DFT results

When a sheet of BSb is calculated with PBE, the calculated band gap Eg is 0.30 eV. When stannite Cu2MnSnSe4 [I-42m] is calculated with r²SCAN, the density of states within about 0.2 eV of the Fermi energy is 0.098 states/eV per atom, the DOS spin polarization near EF is 11.26 % and the highest spin moment of any atom is 4.159 μ_B. When HfZrO4 [C2/m] is calculated with LDA, the calculated minimum direct energy gap is 4.237 eV. When Mg4GeSiO8 [F-43m] is calculated with MACE-MPA-0 (machine-learned potential), the isotropic aggregate VP is 8.761 km/s, the transverse sound velocity vt of the polycrystalline aggregate is 5.148 km/s and the Debye temperature from elastic constants is 784.8 K. When CaOsS3 [Pm-3m] is calculated with PBE, the formation enthalpy is -0.33 eV atom⁻¹. We ran PBE on LiSbHf2O6 [I-42m] and found that its reciprocal of the direction-averaged inverse hole effective mass is 1.434 m₀. We ran MACE-MPA-0 (machine-learned potential) on R8 Ge and found that its atomic volume is 21.6 Å³ per atom. As measured, Ge (Fd-3m) has a volume of 22.64 Å³/atom (298 K, diffraction). When Bi2CrIrO6 [P4mm] is calculated with r²SCAN+rVV10, the magnetic moment per atom is 0.30 Bohr magnetons per atom. When W3C [Pnma] (under biaxial strain of -2.4% in the (010) plane) is calculated with LAK, the density of states within about 0.4 eV of the Fermi energy is 0.394 states/eV per atom. When La2O2Te [I4/mmm] is calculated with PBE, the lowest optical phonon frequency at Γ (imaginary shown as negative) is 66.75 1/cm, the relative permittivity εr (electronic contribution, averaged over directions) is 6.958, the mean long-wavelength refractive index is 2.638 and the ne − no is -0.210. When Ta2V2C3Si [R3m] is calculated with r²SCAN+rVV10 (remark: doubtful: it includes the strain energy of another functional's geometry), the formation enthalpy is -0.53 eV atom⁻¹. We ran PBE+D3 on Sn2ZnO3 [Cmm2] and found that its reciprocal of the direction-averaged inverse hole effective mass is 0.387 m₀. When In2Al5BN8 [P3m1] is calculated with HSE06@PBE, the calculated band gap Eg is 2.06 eV. We ran LDA on Ti2CoCu [P4/mmm] (+1% biaxial strain in (100), no Poisson relaxation) (remark: doubtful) and found that its highest spin moment of any atom is 0.000 μ_B. When TiTaGe2Si2 [F222] (-1.6% biaxial strain in the (001) plane) is calculated with LDA, the a-axis lattice constant is 4.754 Å, the b-axis length is 8.210 Å, the lattice parameter c is 8.737 Å, the density ρ is 8.381 g cm⁻³, the ⟨dNN⟩ is 2.567 Å and the shortest Ta–neighbor distance in the first coordination shell is 2.597 Å. When HfSSe [P-3m1] (under 2 GPa pressure) is calculated with rev-vdW-DF2, the atomic volume is 22.2 Å³ per atom.